Computed values

According to HSE06, Li2BeGeS4 [I-42m] has a calculated E_g (direct) of 3.04 eV and a calculated fundamental gap including spin–orbit effects of 3.00 eV.

According to HSE06, aluminum tetraoxycarbide [Cmc2_1] has a calculated E_g (direct) of 5.31 eV.

At the HSE06 level, Sr2MgTeO6 [C2/m] shows a calculated E_g (direct) of 4.66 eV.

At the r2SCAN+U+rVV10 level, crednerite CuMnO2 shows a calculated E_g (direct) of 1.38 eV.

At the HSE06 level, RbGd2CuTe4 [Cmcm] shows a calculated E_g (direct) of 1.50 eV.

According to r2SCAN+rVV10, Ag2MgSnTe4 [I-42m] has a calculated E_g (direct) of 0.40 eV.

At the HSE06 level, ordered InAs0.25P0.75 [Amm2] shows a calculated E_g (direct) of 1.11 eV.

At the HSE06 level, ZrS2Br2 [C2/m] shows a calculated E_g (direct) of 2.34 eV and a calculated fundamental gap including spin–orbit effects of 2.33 eV.

According to r²SCAN, Sr2LuNbO6 [P21/c] has a calculated E_g (direct) of 3.67 eV.

According to HSE06, Zn2PI [I-42d] has a calculated E_g (direct) of 2.85 eV.

At the r²SCAN level, potassium hexachlorotantalate(IV) [I4/mmm] shows a calculated E_g (direct) of 0.23 eV.

According to r²SCAN, Al4C2SeS [Pc] has a calculated E_g (direct) of 2.93 eV.

At the HSE06 level, uranyl hydroxide [Pbca] shows a calculated E_g (direct) of 4.74 eV.

At the HSE06 level, PbSb2O6-type calcium metaantimonate shows a calculated E_g (direct) of 5.10 eV.

At the HSE06 level, γ-indium(III) selenide [P6_1] shows a calculated E_g (direct) of 1.95 eV and a calculated fundamental gap including spin–orbit effects of 1.86 eV. Measurements on In2Se3 (P61) find a band gap of 1.81 eV (γ).

At the HSE06 level, FeIrO4 [I4_1md] shows a calculated E_g (direct) of 0.71 eV.

At the r2SCAN+U level, Y2Cu2O5 [Pna2_1] shows a calculated E_g (direct) of 2.07 eV.

At the HSE06 level, kolbeckite (ScPO4·2H2O) shows a calculated E_g (direct) of 7.16 eV.

According to HSE06, RbTe4 [Pbcm] has a calculated E_g (direct) of 1.00 eV and a calculated fundamental gap including spin–orbit effects of 0.77 eV.

According to HSE06, ordered Sc0.25Al0.75N [Amm2] has a calculated E_g (direct) of 4.38 eV.

According to r2SCAN+U, Ag2ZnMnO4 [P2/m] has a calculated E_g (direct) of 0.87 eV.

According to HSE06, Mn2Sn3O8 [P6_3mc] has a calculated E_g (direct) of 1.98 eV, a ρ of 5.95 g/cm³ and a signed distance to the hull of all other phases (positive above) of 49 meV/atom.

According to HSE06, CuPt-ordered Ga0.5Al0.5As has a calculated E_g (direct) of 1.72 eV.

According to HSE06, MgAs2O6 [P-31m] has a calculated E_g (direct) of 5.41 eV.

At the HSE06 level, Ca3TeO6 [R-3] shows a calculated E_g (direct) of 5.26 eV.

According to r2SCAN+U, LaMoO3 [Pnma] has a calculated E_g (direct) of 3.00 eV.

According to HSE06, NaCaBN2 [I-4m2] has a calculated E_g (direct) of 3.25 eV.

At the HSE06 level, tetragonal hafnium oxide shows a calculated E_g (direct) of 6.45 eV. In the lab, HfO2 (monoclinic, P21/c) shows a smallest direct gap of 5.61 eV (powder, 300 K, diffuse reflectance).

At the HSE06 level, Ag2CdSiSe3S [P1] shows a calculated E_g (direct) of 2.04 eV and a calculated fundamental gap including spin–orbit effects of 1.87 eV.

According to HSE06, YbNbO4 [C2/c] has a calculated E_g (direct) of 4.53 eV. Measurements on YbNbO4 (C2/c) find a band gap of 4.9 eV (monoclinic fergusonite, powder, UV-vis diffuse reflectance).

At the HSE06 level, Mg3O(OH)4 [P-3m1] shows a calculated E_g (direct) of 5.56 eV.

At the HSE06 level, Sr2Mg2P3 [C2/m] shows a calculated E_g (direct) of 1.21 eV.